crystal	symmetry	case	functional	remark	result	expt.
Tl4TiO4	P-1	-	r2SCAN+rVV10	-	density 8.72 g/cm³; energy above competing phases 6 meV/atom; cohesive energy 4.47 eV/atom	-
silver monoxide	C2/m	-	DFT-r2SCAN	-	calculated band gap 0.0 eV	AgO (monoclinic, P21/c): band gap 0.7 eV
NiTi6N7	R-3	-	DFT-r2SCAN	-	bulk modulus 282 GPa	-
alpha-GeSe	Pnma	-	r2SCAN+rVV10	-	formation energy -0.2 eV per atom	formation enthalpy -50.3 kJ/mol, or -0.261 eV/atom (298.15 K, fluorine combustion calorimetry)
caesium auride	P-43n	-	DFT-HSE06	-	calculated least direct gap 1.77 eV; calculated band gap with spin-orbit coupling 1.57 eV	CsAu (Pm-3m): optical gap 2.6 eV (optical absorption)
TiVPd2Si2	P2_1/m	-	DFT-r2SCAN	-	volume 14 Å³ per atom	-
Fe2Nb4O13	P-1	-	r2SCAN+U+rVV10	-	volume 11 Å³ per atom	-
Sc2GaVN2	P6_3/mmc	(10-10) slab	DFT-r2SCAN	-	surface energy 1.4 J/m²	-
CaBiO(PO4)	P2_1/c	-	DFT-HSE06	-	calculated least direct gap 4.30 eV	-
Ca2C3	C2/m	-	AFQMC on cohesion (with the RPA's size correction)	-	cohesive energy by AFQMC 5.43 eV per atom; share of the cohesive energy that comes from correlation 33 %	-
CsTlI2Br2	Pnna	-	DFT-HSE06	-	calculated least direct gap 2.71 eV; density 3.99 g/cm³; energy above competing phases 0 meV/atom	-
ditantalum boride	I4/mcm	non-spin-polarized	DFT-r2SCAN	-	calculated band gap 0.0 eV	Ta2B (C16 (Al2Cu type), I4/mcm): band gap 0 eV (a metal, no gap)
1T-tin(IV) selenide	P-3m1	-	DFT-HSE06	-	calculated least direct gap 1.85 eV	smallest direct gap 1.97 eV (CdI2 type, single crystal, 77 K, allowed direct transitions, optical absorption edge)
GdCo2Ga2	I4/mmm	-	DFT-r2SCAN	-	magnetic moment 0.0 μB per atom	-
ZnZrN	P4/nmm	-	DFT-r2SCAN	-	magnetic moment 0.0 μB per atom	-
Cu3SiTe	I4/mmm	-	r2SCAN+rVV10	-	volume 17 Å³ per atom	-
V3Ni6ZnGa2	P-3m1	-	DFT-r2SCAN	-	formation energy -0.3 eV per atom	-
Cu2AgSn	Pmmn	-	DFT-r2SCAN	-	bulk modulus 109 GPa	-
Co2PdZn2	P4/nmm	-	DFT-r2SCAN	-	bulk modulus 150 GPa	-
stannite-type Cu2HgSiTe4	-	-	r2SCANh	-	calculated band gap 0.8 eV	-
CuMgFeO3	P2/m	-	r2SCAN+U	-	density 4.96 g/cm³; energy above competing phases 27 meV/atom	-
K2SnTe5	I4/mcm	(110) surface	DFT-r2SCAN	-	surface energy 0.2 J/m²	-
Nb5Co4Ge	C2/m	-	DFT-r2SCAN	the magnetic order is undecided	magnetic moment 0.4 μB per atom	-
ScNbCu2Al2	I-42d	-	DFT-r2SCAN	-	magnetic moment 0.0 μB per atom	-
FeScGeSe5	Cm	-	r2SCAN+rVV10	-	formation energy -0.8 eV per atom	-
CaMgGe	Pnma	-	DFT-r2SCAN	-	calculated least direct gap 0.28 eV	-
Co4RhPt3	Pmm2	-	r2SCAN+DMFT at 600 K with a fixed double counting	-	magnetic ions' share of the states at the poorer edge of the gap by DMFT, taken as 0 if there is no gap or a wide band sets it 0.00 %	-
Y4O5	P-3m1	-	DFT-r2SCAN	-	density 5.07 g/cm³; energy above competing phases 66 meV/atom; cohesive energy 6.93 eV/atom	-
NiScSbO5	Cc	-	r2SCAN+U	-	largest atomic moment 1.69 μB; magnetisation 0.00 T; lead of parallel spins over the best other order -1.5 meV per magnetic atom	-
CoNi2Cu2	P4/nmm	-	DFT-r2SCAN	the magnetic order is undecided	largest atomic moment 2.00 μB; magnetisation 0.67 T; size of the spin polarisation at Fermi level 56 %; lead of parallel spins over the best other order 0.0 meV per magnetic atom	-
ScIn5S4	P2_1/m	-	r2SCAN+rVV10	-	volume 26 Å³ per atom	-
BaAlO2(O2)	P1	-	DFT-r2SCAN	the magnetic order is undecided	magnetic moment 0.1 μB per atom	-